NaTiVO5 (space group C2/c)
functional: r2SCAN
Na-site V$_{zz}$: 1.14 ×10²¹ V/m²
η$_Q$(Na): 0.65
Na NQCC (absolute value): 2.87 MHz
highest pure quadrupole resonance frequency of sodium: 1.53 MHz
Ti-site V$_{zz}$: -10.9 ×10²¹ V/m²
η$_Q$(Ti): 0.14

rhombohedral AgZn$_7$Al$_{12}$ (space group R$\bar{3}$, no. 148)
functional: r2SCAN
real permittivity ε′ at 633 nm: -50
imaginary part of the dielectric constant at a wavelength of 633 nm: 19

tetragonal Pt$_3$ZnAl$_2$ (space group P4/mmm, no. 123)
functional: r2SCAN
average atomic basin volume of platinum from Bader analysis: 21.8 Å³
average atomic basin volume of zinc from Bader analysis: 10.9 Å³
average atomic basin volume of aluminum from Bader analysis: 4.8 Å³

rhombohedral KNbO$_3$ (space group R3m, no. 160)
functional: r2SCAN
modulus of elasticity in shear: 41.2 GPa
Young's modulus E: 111 GPa
negative ratio of transverse to axial strain: 0.35
crystallographic density D$_x$: 4.59 g/cc
bulk modulus B: 124 GPa
A^U: 8.1
measured: KNbO3 (Amm2): bulk modulus 142 GPa (high-pressure X-ray diffraction); KNbO3 (perovskite type): density 4.62 g/cm³ (X-ray cell volume)